Simulation summary

compound & space group & system & functional & remark & result & measured \\
\hline
perovskite KCuF3 & I4/mcm & - & vdW-DF2 & - & calculated minimum direct band gap 0.48 eV & - \\
RbTi2(PO4)3 & R-3c & - & PBE0 & - & cell parameter a 8.337 angstrom; c 23.543 angstrom & a = 8.35, c = 23.43 Å (rhombohedral) \\
CsCl-type YIr & - & - & MS2 & - & average volume per atom 20 Å³/atom & volume = 19.65 Å³/atom (diffraction) \\
pyrochlore Yb₂Ti₂O₇ & - & - & HSE06+D3 & - & isotropic modulus of rigidity 120 GPa; E_iso 305 GPa; orientation-averaged Poisson's ratio 0.270; C11 396 GPa; C12 133 GPa; C13 133 GPa & - \\
CuAl2-type FeGe₂ & - & - & revTPSS & - & site-resolved spin magnetic moment of Fe 1.42 Bohr magnetons & ordered moment = 1.2 μB (for Fe) \\
Y₂C electride & - & - & r2SCAN meta-GGA & - & average volume per atom 23 Å³/atom & volume = 22.71 Å³/atom (diffraction) \\
B2 YMg & Pm-3m & - & r2SCAN+D3 & - & formation energy from the elements -0.1 eV per atom & formation enthalpy = -25.2 kJ/mol (powder) \\
LuCo3 & R-3m & - & DFT (PBEsol) & - & average volume per atom 13 Å³/atom & - \\
LiMgVO₄ & Cmcm & - & HSE06 hybrid DFT & - & calculated VBM–CBM gap 5.2 eV & band gap = 3.43 eV (powder, UV-Vis diffuse reflectance) \\
chalcopyrite MgSiP₂ & - & - & rVV10 & - & formation energy from the elements -0.5 eV per atom & - \\
K₂CuIn₃Se₆ & C2/c & r2SCAN+rVV10 optimized structure & HSE06 with spin-orbit coupling & - & calculated minimum direct band gap 1.76 eV & - \\
alpha-SrTa₂O₆ & - & - & SCAN & - & average volume per atom 13 Å³/atom & volume = 13.12 Å³/atom (diffraction) \\
Ag2CrO4 & Pnma & - & rev-vdW-DF2 & - & calculated minimum direct band gap 1.30 eV & - \\
Nb3Se5Cl7 & P21/m & - & r2SCAN+D4 & - & average volume per atom 26 Å³/atom & volume = 24.81 Å³/atom (diffraction) \\
hexagonal ReB2 & P63/mmc & - & PET-OMAD, Reuss's bound at 300 K, on a structure that the potential relaxed and DFT didn't & - & bulk modulus 305 GPa & bulk modulus = 334 GPa \\
CrB-type NbB & - & - & r2SCAN0 & - & average volume per atom 11 Å³/atom & volume = 11.39 Å³/atom (diffraction) \\
B1 HfN & - & - & SCAN & - & formation energy from the elements -1.9 eV per atom & formation enthalpy = -88.2 kcal/mol (B1, 298 K) \\
rock salt MgO & - & - & HSE06 hybrid DFT & - & characteristic Debye temperature Θ 947 K & Debye temperature = 946 K (calorimetric, low-temperature limit) \\
Ni₃Si & Pm-3m & - & revPBE+D3 & - & bulk modulus 245 GPa & - \\
chalcopyrite ZnSiP2 & I-42d & - & optB86b-vdW & - & formation energy from the elements -0.3 eV per atom & formation enthalpy = -123.9 kJ/mol, or -0.321 eV/atom \\
α-VIr & Cmmm & - & r2SCAN0 & - & site-resolved spin magnetic moment of V 0.96 Bohr magnetons & - \\
EuRu4Sb12 & Im-3 & - & r2SCAN0 & - & net spin moment 0.4 μB per atom & saturation moment per atom = 0.429 μB (filled skutterudite, single crystal, printed per Eu) \\
AlSb & F-43m & - & rev-vdW-DF2 & - & average volume per atom 30 Å³/atom & volume = 28.86 Å³/atom (diffraction) \\
rock salt CsF & Fm-3m & - & rVV10 & - & isotropic modulus of rigidity 11.4 GPa; E_iso 30.2 GPa; orientation-averaged Poisson's ratio 0.326; C11 58.5 GPa; C12 14.1 GPa; C13 14.1 GPa & shear modulus = 9.61 GPa (NaCl structure, polycrystal, 298 K, Voigt-Reuss-Hill average of single-crystal constants, from single-crystal elastic constants), Young's modulus = 25.41 GPa (NaCl structure, polycrystal, 298 K, Voigt-Reuss-Hill average of single-crystal constants, from single-crystal elastic constants), Poisson's ratio = 0.323 (NaCl structure, polycrystal, 298 K, Voigt-Reuss-Hill average of single-crystal constants, from single-crystal elastic constants), C11 = 44.06 GPa (NaCl structure, single crystal, 298 K, adiabatic, ultrasonic), C12 = 13.8 GPa (NaCl structure, single crystal, 298 K, adiabatic, ultrasonic) \\
Hg2SO4 & P2/c & - & vdW-DF3-opt2 & - & average volume per atom 17 Å³/atom & volume = 16.61 Å³/atom (diffraction) \\
CaV₂O₆ & C2/m & - & r2SCAN meta-GGA & of the electrons alone, at long wavelengths & optical birefringence 0.246 & - \\
SmRh₂ & Fd-3m & - & MS2 & - & average volume per atom 18 Å³/atom & volume = 17.86 Å³/atom (diffraction) \\
Ru2TiGe & Fm-3m & - & DFT (PBE) & - & average volume per atom 14 Å³/atom & - \\
SrHI3O9 & P21/c & - & r2SCAN+D3 & - & calculated VBM–CBM gap 3.7 eV & - \\
rock salt YbS & Fm-3m & - & PBEsol, Reuss's bound at 300 K, on the crystal relaxed again in that & - & bulk modulus 68 GPa & bulk modulus = 72 GPa (powder, high-pressure X-ray diffraction) \\
fct FePt & - & - & DFT (PBEsol) & - & cell parameter a 2.713 angstrom; c 3.626 angstrom & a = 2.724, c = 3.72 Å (diffraction) \\
ε-FeSi & P213 & - & LAK & - & cell parameter a 4.507 angstrom & a = 4.487 Å (FeSi type) \\